First-principles data

When B19 TiPd (Pmma) (+1% uniaxial strain along [001]) is calculated with MACE-MPA-0 (machine-learned potential), the volume is 16 Å³/atom. Experiment gives unstrained TiPd (Pm-3m) a volume of 16.08 Å³/atom (diffraction).

We ran r2SCAN meta-GGA on Ta$_2$SnSe$_4$ (Imm2) and found that its volume is 24 Å³/atom.